Computed values

crystal	symmetry	case	method	remark	result	lab value
TlSe-type InGaTe2	-	spin polarization neglected	r2SCAN	-	E_form -0.36 eV per atom	-
WF4	P-1	-	r2SCAN	-	mean atomic volume 13.5 A^3/atom	-
ZnRh2O4 spinel	-	(2 1 1) facet	r2SCAN	may be polar	surface energy γ 1.90 J m-2	-
Mg6Zn7InTe7Se7	P1, No. 1	(1 -1 0) facet	r2SCAN	may be polar	surface energy γ 0.47 J m-2	-
La4Zn3O9	Pnma, No. 62	-	r2SCAN+U	-	net magnetization 0.00 Bohr magnetons per atom	-
ScAl31N32	P-43m, No. 215	-	HSE06	-	calculated energy gap 4.56 eV	-
Nb	P42/mnm, No. 136	-	r2SCAN	-	mean atomic volume 18.5 A^3/atom	Nb (Im-3m): volume 18.56 Å³/atom (diffraction)
BaZr4Tc3As	P4/nmm	-	r2SCAN	-	mean atomic volume 23.9 A^3/atom	-
Lu2Si2O7	Fd-3m	-	HSE06	-	calculated energy gap 7.00 eV	Lu2Si2O7 (C2/m): optical gap 7.15 eV (10 K, exciton peak in synchrotron VUV luminescence excitation)
Ir3Sn7	Im-3m, No. 229	-	r2SCAN	-	net magnetization 0.00 Bohr magnetons per atom	-
Ca7GeTe8F48	Imm2, No. 44	(1 0 1) facet	r2SCAN	-	surface energy γ 0.23 J m-2	-
SrRuSn2	Cmcm, No. 63	-	r2SCAN	-	G 33 GPa; elastic modulus 85 GPa	-
TlLa2BiO7	Imma, No. 74	-	HSE06	-	calculated smallest direct gap 1.71 eV; calculated band gap in the presence of spin-orbit coupling 1.72 eV	-
KCuHfSe3	P21/m, No. 11	(1 0 0) facet	r2SCAN	-	surface energy γ 0.32 J m-2	-
alpha-PbO	-	-	HSE06	-	calculated smallest direct gap 3.21 eV	smallest direct gap 2.84 eV (300 K, optical absorption)
Nb12InPbSi4C6	P-6, No. 174	-	r2SCAN	-	direction-averaged CLTE at room temperature (full QHA with r2SCAN) 6.8 ×10⁻⁶ K⁻¹; percentage of the positive CTE contribution offset by negative-Grüneisen modes at room temperature (r2SCAN) 0.00 %	-
Ti2PbB2	P-6m2, No. 187	(0001) facet	PBEsol	-	surface energy γ 1.48 J m-2	-
spinel CoCr2O4	Fd-3m	-	r2SCAN+U	-	G 82 GPa; elastic modulus 217 GPa	-
CsLu3Zr2N6	P-3m1	-	r2SCAN	-	net magnetization 0.00 Bohr magnetons per atom	-
Ni4Ge3Si	P21/m, No. 11	(1 0 2) facet, spin polarization neglected	r2SCAN	-	work function 4.98 eV	-
SrBi2O6	P-31m, No. 162	(0001) facet	HSE06, as a correction to r2SCAN+rVV10	about 1.9 eV more on a face of like energy	ionisation potential at the HSE06 level 6.56 eV; electron affinity χ of the lowest-energy surface calculated with HSE06 3.76 eV	-
CuMg4O5	Pnnm, No. 58	-	r2SCAN	-	volumetric mass density 4.26 g/cm3; energy relative to competing phases 37 meV atom⁻¹; cohesive energy 4.99 eV per atom	-
CrTiTaO6	P42nm, No. 102	-	r2SCAN+U	-	mean atomic volume 10.7 A^3/atom	-
BaGeF6	R-3m, No. 166	-	r2SCAN	-	energy gain on self-trapping of an excess electron 1.66 eV; energy of the self-trapped electron level below the conduction band edge 4.18 eV; electron hopping activation energy Ea 1.00 eV	-
Ba3In2O6	R-3c, No. 167	-	r2SCAN	-	volumetric mass density 6.67 g/cm3; energy relative to competing phases -34 meV atom⁻¹; cohesive energy 4.97 eV per atom	-
Ir3Si4	Pnma	-	r2SCAN	-	volumetric mass density 11.27 g/cm3; energy relative to competing phases -2 meV atom⁻¹; cohesive energy 6.43 eV per atom; total DOS at the Fermi energy 0.11 per eV per atom	density 11.36 g/cm³ (Rh3Si4 type, powder, X-ray density)
Li17In21O40	Cm, No. 8	-	r2SCAN	-	net magnetization 0.00 Bohr magnetons per atom	-
Na3SbO	Cmc21, No. 36	-	G0W0 with the Bethe-Salpeter equation (from r2SCAN)	-	lowest G₀W₀-BSE excitation energy at Q = 0 1.81 eV; calculated exciton binding energy included in the optical gap 0.25 eV	-
Zn9O8(OH)F	Pm, No. 6	-	HSE06+D3	-	mean atomic volume 11.2 A^3/atom	-
Mg2SeS	R-3m	-	QSGW with the vertex	-	bandgap Eg (QSGW + vertex) 4.05 eV; minimum vertical gap Eg,dir at the vertex-corrected QSGW level 4.75 eV	-
Fe3Ni	P4/nmm, No. 129	(0 0 1) facet, slab: large	RPBE	-	N adsorption energy (RPBE) -0.03 eV; O adsorption energy (RPBE) 0.44 eV; difference in energy of adsorption (N minus O) at the GGA-RPBE level -0.47 eV	-
CsGaH3	P-1, No. 2	-	HSE06	-	calculated smallest direct gap 4.21 eV	-